{"compound": "ZnAlAsS", "space_group": "No. 160", "system": "(11-20)-oriented surface, 7.8 Å film", "method": "HISS", "calculated lowest direct band-gap energy E_dir [eV]": 3.270}
{"compound": "Ti4BTe2", "space_group": "No. 87", "system": "neutral B self-interstitial (B_i), 28-atom cell", "method": "r²SCAN+SOC", "near-Fermi-level density of states (DOS, window half-width ≈ 0.4 eV) [states/eV per atom]": 0.654}
{"compound": "Cu2O", "space_group": "No. 224", "system": "(311)-oriented surface, 3.8 Å film", "experiment": "bulk Cu2O (Pn-3m): band gap = 2.1 eV (298 K)", "method": "vdW-DF", "calculated bandgap [eV]": 0.70}
{"compound": "Cu2SnSSe2", "space_group": "No. 36", "system": "(110)-oriented surface, 5.9 Å film", "method": "HISS", "ionisation energy [eV]": 6.03}
{"compound": "Hf5Al11", "space_group": "No. 99", "system": "neutral interstitial H atom (H_i), 32-atom cell, Hf-rich", "method": "PET-OMAD-S (machine-learned potential)", "E_f [eV]": 0.12}
{"compound": "tetragonal BaMoO4", "system": "substitutional Ag on the Mo site (Ag_Mo), 1 in 4", "experiment": "undoped BaMoO4 (I41/a): band gap = 4.43 eV (Urbach fit of absorption edge)", "method": "DFT (PBEsol)", "remark": "doubtful", "calculated maximum gap around the Fermi energy [eV]": 1.313}
{"compound": "K3NiO2", "space_group": "No. 136", "system": "(100)-oriented surface, 12.0 Å film", "method": "DFT (PBEsol)", "workfunction [eV]": 2.10}
{"compound": "MgIn4Ga4", "space_group": "No. 139", "system": "(001)-oriented surface, 9.4 Å film", "method": "DFT (PBEsol)", "surface energy γ [J/m2]": 0.47}
{"compound": "NbPt2Al5", "space_group": "No. 69", "method": "MS0", "volume [Å3/atom]": 15.2}
{"compound": "Ti3AlC2", "space_group": "P63/mmc", "system": "Cl substituting for C, 1 in 16", "method": "vdW-DF3-opt1", "near-Fermi-level density of states (DOS, window half-width ≈ 0.4 eV) [states/eV per atom]": 0.381}
{"compound": "WC-type RuB", "system": "substitutional Li on the Ru site (Li_Ru), 1 in 18", "method": "HISS", "near-Fermi-level density of states (DOS, window half-width ≈ 0.4 eV) [states/eV per atom]": 0.172}
{"compound": "Ga3NPAs", "space_group": "Imm2", "system": "(100) surface, 3.7 Å film", "method": "PET-OMAD-S+D3(BJ) (machine-learned potential)", "surface energy γ [J/m2]": 0.86}